Calculated properties

[LDA] GeSiN2O (Cc): electron effective mass = 0.47 electron masses
[CHGNet 0.3.0 (machine-learned potential)] Ge5Sn (I-4m2), +1.5% uniaxial strain parallel to [001] (remark: doubtful: it relaxed to a cell whose proportions differ from the given one's by over 8%): energy relative to the unstrained cell = 0.163 meV/atom, uniaxial stress, positive in tension = 0.102 GPa
[PET-OMAD-S (machine-learned potential)] SnTe, sheet: mean in-plane Young's modulus of the sheet = 36.26 N/m
[PBE] La2ScAlO6 (P4/mmm): density = 6.003 g/cm³, mean distance to the nearest neighbour = 2.091 Å, lattice constant a = 3.973 Å, lattice constant c = 7.812 Å, mean distance from the Sc site to its 6 nearest neighbours = 2.016 Å
[PET-OMat-S (machine-learned potential)] Pr3InN (Pm-3m), +1.6% biaxial strain parallel to (001): energy relative to the unstrained cell = 6.208 meV/atom, mean in-plane stress, positive in tension = 2.300 GPa
[SevenNet-l3i5 (machine-learned potential)] ScAl5N6 (R3): formation energy = -1.46 eV per atom
[PBEsol] MnNiF4 (Cmmm), +1% biaxial strain parallel to (001): lattice constant a = 6.739 Å, lattice constant b = 6.790 Å, lattice constant c = 3.117 Å, density = 4.416 g/cm³, mean distance to the nearest neighbour = 2.028 Å, shortest distance from Ni to its first shell of neighbours = 2.012 Å
[PBE] TiTaNbC3 (P-3m1), 8 GPa: density of states within about 0.4 eV of the Fermi level = 0.307 states/eV per atom
[PBEsol] InFeNP (Pmm2), -1.5% biaxial strain parallel to (001): longest distance from Fe to its first shell of neighbours = 1.804 Å, strain normal to the (001) plane = 1.662 %
[PBEsol] CdCoF4 (Cmmm), no spin: volume = 12.7 Å³ per atom
[PBE+D3(BJ)] SnGeSe4 (P-3m1): formation energy = -0.24 eV per atom
[PBE+U] AgMnSi2O6 (C2/c): volume = 11.7 Å³ per atom
[PET-OMAD-S (machine-learned potential)] Tl2Se (dithallium selenide) (P6_3/mmc), 0.5 GPa: volume = 27.2 Å³ per atom
[PBE+U] Cs2V2O3F2 (C2/m): largest spin moment on one atom = 1.840 μB
[LDA] W2Ti2SSe7 (Pm): formation energy = -0.88 eV per atom
[LDA] In3GaP4 (Amm2): electron effective mass = 0.05 electron masses
[PBE] Ga4NP3 (P-4m2): lattice constant a = 3.741 Å, lattice constant c = 10.45 Å, density = 4.381 g/cm³, mean distance to the nearest neighbour = 2.257 Å, shortest distance from P to its first shell of neighbours = 2.342 Å, longest distance from P to its first shell of neighbours = 2.349 Å
[PBEsol] Al2AsSb (R3m): hole mass (harmonic mean over directions) = 0.191 m_e, shear modulus (Hill average) = 32.90 GPa, Young's modulus (Hill average) = 83.62 GPa, elastic constant C11 = 109.6 GPa, elastic constant C12 = 37.91 GPa
[PET-MAD-S 1.6 (machine-learned potential)] CaZnPt2F12 (P-1): formation energy = -2.28 eV per atom
[rev-vdW-DF2] Ti3W3Al2C4 (P-3m1): density of states within about 0.4 eV of the Fermi level = 0.351 states/eV per atom
[PBEsol] SnSe (stannous selenide), sheet, in the GeSe lattice: lowest optical phonon at the zone centre (negative if imaginary) = 33.44 cm⁻¹
[PBEsol] Cd3Mn2Te5 (R-3m), AFM stacking of FM (10-10) layers: density of states within about 0.4 eV of the Fermi level = 0.372 states/eV per atom, largest spin moment on one atom = 3.978 μB, energy relative to the ferromagnetic start = -18.50 meV per Mn atom
[r2SCANh] CdHg4Te5 (I-4m2): theoretical smallest direct gap = 0.169 eV; vs experiment: CdHg4Te5 (alloy, F-43m): band gap 0.15 eV (295 K, standard empirical value)
[LDA] Ga5SbSe4Te5 (Cm): density = 6.049 g/cm³, mean distance to the nearest neighbour = 2.557 Å, lattice constant a = 19.96 Å, lattice constant b = 3.821 Å, lattice constant c = 10.94 Å, β of the conventional cell = 110.4 °
[HSE06] γ′-tetracobalt nitride: largest spin moment on one atom = 1.952 μB; vs experiment: Co4N (Pm-3m): ordered moment 1.48 μB (film, for Co, 300 K, XMCD)
[r2SCAN] YAuAl (F-43m): density of states within about 0.2 eV of the Fermi level = 1.347 states/eV per atom, mean Fermi velocity = 2.190 10⁵ m/s
[PBE] Cu3Co3Ni4 (P4mm): formation energy = 0.03 eV per atom
[PBE] manganese metatitanate-II, (0001) in-plane biaxial strain of +3%, no out-of-plane cell relaxation: theoretical smallest direct gap = 1.355 eV
[PBEsol] HfMoN2 (P-3m1): formation energy = -1.07 eV per atom
[PBE+D3(BJ)] Nb2SSe3 (P-6m2), +1.5% biaxial strain parallel to (0001) (remark: doubtful): density of states within about 0.4 eV of the Fermi level = 0.716 states/eV per atom
[PBEsol] OsRuB4 (Pmm2), +2% biaxial strain parallel to (001): longest distance from Ru to its first shell of neighbours = 2.267 Å, strain normal to the (001) plane = -0.783 %
[PBEsol] TiCr2Ge6 (C222), -4.5% biaxial strain parallel to (001): magnetic moment = 0.21 μB per atom